Calculated properties

Hf2Mo (space group Cmcm), +2% uniaxial strain along [010] by PBEsol+DMFT -> computed band gap 0.0 eV
WOI4 (space group P-1, No. 2) by HISS+SOC (remark: doubtful: so small a gap may close between the k-points) -> computed band gap 0.1 eV
copper lead telluride (Cu2PbTe3) (space group Imm2, No. 44) by HSE06 -> computed band gap 0.0 eV
CuSiAsS (space group R3m, No. 160) by SCAN -> computed band gap 0.4 eV
Cr-Au-Pd compound CrAu2Pd (space group P4/mmm, No. 123) by PBEsol -> computed band gap 0.0 eV
Li3VS3Se (space group R3m, No. 160) by HSE06 -> computed band gap 2.9 eV
RbLiGeF6 (space group P312, No. 149), on the lattice of CsLiGeF6 by RS-DDH -> computed band gap 12.1 eV
Cd2ZnSe3 (space group Imm2) by r²SCAN -> computed band gap 1.2 eV [measured: Cd2ZnSe3 (alloy, P63mc): band gap 1.99 eV (295 K, photoluminescence)]
MgZnSSe (space group Pmm2), -1% biaxial strain in the (001) plane by HSE06 -> computed band gap 3.2 eV
ZnGeTe2 (space group R3m, No. 160) by LDA (VWN) -> computed band gap 0.9 eV
cobalt ruthenium palladium silicide (Co3RuPd4Si4) (space group I-42m, No. 121) by HSE06 -> computed band gap 0.0 eV
Pd-Ag-Sn compound Pd2AgSn2 (space group P3m1, No. 156) by LAK -> computed band gap 0.0 eV